DFT results

HSE12s gives NiIrCoSi<sub>6</sub> [P3m1] a density of states N(E) averaged over approximately E<sub>F</sub> ± 0.2 eV of 0.176 states/eV per atom.
N12-SX gives Ag<sub>2</sub>Cs<sub>3</sub>I [P4/mmm] (-3% uniaxial strain along [100]) a calculated band gap of 0.37 eV.
DFT-HSE06 predicts that SnWMoS6 [P3m1] has a density of states N(E) averaged over approximately E<sub>F</sub> ± 0.2 eV of 0.169 states/eV per atom.
DFT-HSE06 predicts that Heusler InPd<sub>2</sub>Mn (+1% biaxial strain in the (001) plane) has a density of states N(E) averaged over approximately E<sub>F</sub> ± 0.2 eV of 0.328 states/eV per atom, a spin polarisation of the electronic states near the Fermi level of -14.35 % and a largest local spin magnetic moment μ<sub>spin</sub> of 4.478 μB. Experiment gives unstrained InPd2Mn (Fm-3m) an ordered moment of 4.3 μB (powder, for Mn, neutron diffraction).
DFT-PBEsol predicts that CaGe<sub>4</sub>O<sub>9</sub> [C2] (-1% biaxial strain in the (010) plane) has an elastic strain energy of 1.784 meV/atom and an average in-plane normal stress (+ tensile, − compressive) of -2.147 GPa.
DFT-HSE06 gives Ag<sub>4</sub>FeLu<sub>5</sub> [P4/mmm] (on the lattice of Sc5FeAg4) a density of states N(E) averaged over approximately E<sub>F</sub> ± 0.2 eV of 0.420 states/eV per atom.
DFT-HSE06 predicts that In<sub>7</sub>Te [Fm-3m] (+1.6% uniaxial strain along [111], other dimensions held) has an elastic strain energy of 0.750 meV/atom and an applied uniaxial stress (σ > 0 for tension) of 0.624 GPa.
DFT-PBEsol predicts that Sr2CoPd3Ga4 [P-4m2] has a net magnetization of 0.00 μ_B/atom.
HSE06@PBE predicts that TaYBa<sub>2</sub>O<sub>6</sub> [P4/mmm] has a calculated band gap of 2.60 eV. In experiments on TaYBa2O6 (Fm-3m), the band gap is 4.6 eV (powder, diffuse reflectance).
DFT-r2SCAN predicts that In<sub>2</sub>S<sub>3</sub> [Cc] (-4.5% uniaxial strain along [010], other dimensions held) has a calculated band gap of 2.14 eV. When unstrained In2S3 (β, I41/amd) is measured, the band gap is 2.0 eV (direct).
PBEsol+U predicts that ZnCaO<sub>2</sub> [Pmmn] has a direction-averaged hole mass m<sub>h</sub> (harmonic mean) of 0.988 m_e.
DFT-PBEsol gives In<sub>3</sub>ZnCo<sub>4</sub> [P4/mmm] a bulk modulus B<sub>0</sub> of 161 GPa.